Calculated properties

r²SCAN+U+rVV10 gives CuFeBr₄ (I4̄, #82) a nearest-neighbour Fe–Br distance of 2.37 Å and a nearest-neighbour Cu–Br distance of 2.41 Å.
r2SCAN meta-GGA predicts that ScFeAl (Amm2, #38) has an average Bader volume of Sc of 11.8 Å³, an average Bader volume of Fe of 19.8 Å³ and an average Bader volume of Al of 17.1 Å³.
r2SCAN meta-GGA gives NbMn4Fe (F-43m) a largest sphere-integrated spin magnetic moment of 3.19 Bohr magnetons.
r²SCAN+rVV10 predicts that C15H20N2O2 (C2) has an atomic volume of 8.6 Å³/atom.
r2SCAN meta-GGA gives SrCoGa₅ (P4/mmm, #123) an absorption cross section per particle volume (C_abs/V) for a small sphere immersed in water, 400 to 700 nm of 11 μm²/μm³ and an absorption cross section per particle volume (C_abs/V) for a small sphere immersed in water, 700 to 1350 nm of 4.0 μm²/μm³.
HSE06 hybrid DFT gives ZrO₂ (Pnma, #62) a calculated direct gap E_g^dir of 5.46 eV and a calculated band-gap energy (incl. SOC) of 5.10 eV. In the lab, ZrO2 (monoclinic, P21/c) shows a smallest direct gap of 5.3 eV (electron energy loss spectroscopy). In the lab, ZrO2 (phase not stated) shows a band gap of 5.8 eV (gate oxide).
r2SCAN meta-GGA gives delta-Y2S3 (P21/m) an average Bader volume of Y of 14.6 Å³ and an average Bader volume of S of 30.1 Å³.
r²SCAN+rVV10 predicts that C7H3Cl2NO4 (P-1) has a hole effective mass m_h* at 16° from [100] of 1.5 mₑ, a hole effective mass at 16° from the normal to the ab plane of 2.7 mₑ and an effective hole mass at 6 degrees from the direction perpendicular to the a–c plane of 19 mₑ.
r2SCAN meta-GGA gives BaCuPaS₄ (P2₁/m, #11) a zz component of the Ba electric-field-gradient tensor in its principal axis system of -9.45 ×10²¹ V/m², an electric field gradient asymmetry η at the barium nucleus of 0.14, an absolute value of the nuclear quadrupole coupling constant of barium of 53.9 MHz, a frequency of the uppermost Ba NQR line of 27.1 MHz, a zz component of the Cu electric-field-gradient tensor in its principal axis system of 1.12 ×10²¹ V/m² and an electric field gradient asymmetry η at the copper nucleus of 0.09.
r²SCAN+rVV10 predicts that FrPb₂Cl₅ (I4/mcm, #140) has a density-of-states mass of conduction electrons of 1.7 mₑ, an effective density of states in the conduction band at 300 K of 5.4e+19 cm⁻³, a CB1–CB2 separation of 0.00 eV, an effective mass of a hole (m*_h) of 3.1 mₑ, a m*_DOS,h of 11 mₑ and a VB effective density of states at 300 K of 8.6e+20 cm⁻³.
r2SCAN meta-GGA predicts that HfPdPt (I4mm, #107) has an ε_1 at 633 nm of 4.1 and an imaginary relative permittivity (2nk) at 633 nm of 10.
r2SCAN meta-GGA gives TiV₅Sn₂ (P4̄m2, #115) a color coordinate L* of 79, a colour parameter a* of -2, a b* of 3 and a CIELAB chroma C* of 3.
r2SCAN meta-GGA gives Sr2LaPd4Ge4 (Immm) an imaginary part of the interband dielectric function at 0.5 eV of 45, an imaginary part of the interband dielectric function at 0.75 eV of 35, an imaginary part of the interband dielectric function at 1 eV of 29, an imaginary part of the interband dielectric function at 1.25 eV of 31, an imaginary part of the interband dielectric function at 1.5 eV of 19 and an imaginary part of the interband dielectric function at 2 eV of 11.
r²SCAN+rVV10 gives La2ONAt (C2/m) an atomic volume of 24.7 Å³/atom.
HSE06 hybrid DFT gives Hf2N (Pnnm) a calculated bandgap energy of 0.00 eV.
r²SCAN+U+rVV10 gives K₂NiCl₅ (I4mm, #107) a magnetisation μ_0M of 0.055 T.
r²SCAN+rVV10 gives Cu₂MnSnTeSe₃ (Cm, #8) a single-crystal elastic constant C46 of -0.4 GPa.
r²SCAN+SOC gives Y2AgNpO8 (C2/m) (remark: Its Ag is formally divalent, but has no moment here. Opposed spins weren't tried, and may lie lower and have a far wider gap, so this state and its values may be false) a hole-band spin splitting of 0.00 meV, a valence-band spin-splitting constant of 0.00 eV Å, a conduction-band spin splitting Δ_c of 0.00 meV and a spin-splitting strength α in the conduction band of 0.00 eV Å.
r²SCAN+U predicts that MnPtIrO₆ (P3̄1c, #163) has an average Bader volume of Mn of 9.2 Å³, an average Bader volume of Pt of 12.1 Å³, an average Bader volume of Ir of 11.0 Å³ and an average Bader volume of O of 11.2 Å³.
r2SCAN meta-GGA predicts that BaNb₄O₁₁ (P6₃22, #182) has a 5p-projected electron count per Ba site in the occupied bands of 5.9, a centre of gravity of the occupied Ba 5p states with respect to the top of the valence band of -9.42 eV, a 4d-projected electron count per Nb site in the occupied bands of 2.5, a centre of gravity of the occupied Nb 4d states with respect to the top of the valence band of -3.51 eV, a 2p-projected electron count per O site in the occupied bands of 4.9 and a centre of gravity of the occupied O 2p states with respect to the top of the valence band of -2.14 eV.
r2SCAN meta-GGA gives Sr₂NbN₃ (Cmc2₁, #36) an absolute value of the nuclear quadrupole coupling constant of niobium of 63.8 MHz and a frequency of the uppermost Nb NQR line of 10.5 MHz.
r2SCAN meta-GGA predicts that Cu2SnGeAs4 (I-4) has a ΔE_f of -0.02 eV atom⁻¹.
HSE06 hybrid DFT gives BaZn(CO₃)₂ (R3̄, #148) a calculated bandgap energy of 5.86 eV.
r2SCAN meta-GGA predicts that Y₂Ir₂Ge (C2/c, #15) has an imaginary part of the interband dielectric function at 3 eV of 14 and an imaginary part of the interband dielectric function at 5 eV of 8.6.